With revPBE, we obtain for MnCoSe (space group F-43m) a density of states within about 0.2 eV of the Fermi level of 0.557 states/eV per atom, a mean Fermi velocity of 2.915 10⁵ m/s, a spin polarisation near the Fermi level of 99.27 % and a largest spin moment on one atom of 3.287 μB.

Calculations on Pb2HfTiO6 (space group P4/mmm) with HSEsol yield a calculated band gap of 2.8 eV.

With r2SCAN+rVV10, we obtain for fcc Al (initial symmetry I4/mmm) a volume of 16 Å³/atom. When it is measured, the volume is 16.60 Å³/atom (diffraction).

With rVV10, we obtain for SnBiBr (space group P3m1) an elastic constant C13 of 20.33 GPa, an elastic constant C33 of 57.85 GPa, an elastic constant C44 of 4.35 GPa and a Poisson's ratio (Hill average) of 0.432.

With DFT (PBEsol), we obtain for Sr2CuTl2O6 (space group Cmce) (-2.4% uniaxial strain along [010]) a density of states within about 0.4 eV of the Fermi level of 0.141 states/eV per atom, an energy relative to the unstrained cell of 2.709 meV/atom and a uniaxial stress, positive in tension of -2.444 GPa.

Calculations on α-PbO (space group P4/nmm) (+1.5% biaxial strain in the (001) plane) with rev-vdW-DF2 yield a mean electron effective mass of 0.31 m_e.

With PW91, we obtain for Li3Ga2 (space group R-3m) a density of states within about 0.2 eV of the Fermi level of 0.183 states/eV per atom.

With DFT (PBE), we obtain for ordered Ta0.6Nb0.4Ru (space group P2/m) (under +4.5% shear between [001] and [010]) a mean distance to the nearest neighbour of 2.626 Å, a shortest distance from Nb to its first shell of neighbours of 2.665 Å and a longest distance from Nb to its first shell of neighbours of 3.082 Å.